Within HSE06, YLa2O4Cl (P4/mmm) is found to have a computed smallest direct gap of 4.553 eV.
C10H8N6 (P21/c) (+3.38% shear strain between [100] and [010]) was studied in EV93, where its computed smallest direct gap equals 3.383 eV.
K2NaLaF6 (P4/mbm) was studied in r2SCAN, where its volume equals 18 Å³/atom.
Ca2Ta2O7 (Fd-3m) (+1% uniaxial strain along [110]) was studied in PBEsol, where its computed band gap equals 2.3 eV.
Experiment gives unstrained As2SSe2 (amorphous) an optical gap of 1.62 eV (298 K, glass; edge at 15% transmission, 0.178 cm thick (absorption about 8 cm-1), optical transmission). Within vdW-DF-C09, As2SSe2 (R-3m) (-1.2% uniaxial strain along [11-20]) is found to have a computed band gap of 0.5 eV.
Within r2SCAN, CaSn4Se5 (R-3m) (+2.4% shear strain between [0001] and [11-20]) is found to have an energy relative to the unstrained cell of 2.241 meV/atom and a shear stress of 1.094 GPa.
NaUSe4 (R-3m) was studied in r2SCAN (remark: without LO-TO splitting), where its top optical phonon equals 214 cm-1.
In the lab, unstrained MnPd (P4/mmm) shows a band gap of 0 eV (metallic, no gap). Within HSE06, CsCl-type MnPd (-1% biaxial strain in the (111) plane) (remark: not the ground state) is found to have a computed band gap of 0.0 eV.
InTeO3H (P-1) was studied in HSE06, where its onset of strong absorption (10 per μm) equals 4.228 eV, its reflectance at 589 nm equals 12.61 %, its refractive index at 589 nm equals 2.101, its extinction coefficient at 589 nm equals 0.000, its refractive index at 193 nm equals 2.272 and its extinction coefficient at 193 nm equals 1.050.
Within rev-vdW-DF2, NbMnAl (P63/mmc) (spins ferromagnetic) is found to have a computed band gap of 0.0 eV.
Within r2SCAN, Nb2RuIrO8 (Imm2) (+1% biaxial strain in the (001) plane) is found to have a longest distance from Nb to its first shell of neighbours of 2.073 Å and a strain normal to the (001) plane of -1.066 %.
U3Os2NiAl3 (P-62m) was studied in MACE-MPA-0 (machine-learned potential), where its lowest optical phonon at the zone centre (negative if imaginary) equals 54.45 cm⁻¹.
In the lab, YbNiIn2 (Cmcm) shows a volume of 21.08 Å³/atom (diffraction). YbNiIn2 (Cmcm) was studied in MACE-MPA-0 (machine-learned potential), where its volume equals 22 Å³/atom.
Mg8TiSi3S16 (Pm) was studied in PBEsol, where its volume equals 20 Å³/atom.
Nb3Co3GeSi2 (P-6) was studied in PBEsol, where its net moment equals 0.1 μB/atom.
Ti2NbAl5 (I4/mmm) (+4.5% shear strain between [100] and [001]) was studied in PET-OMat-S (machine-learned potential), where its energy relative to the unstrained cell equals 9.861 meV/atom and its shear stress equals 4.282 GPa.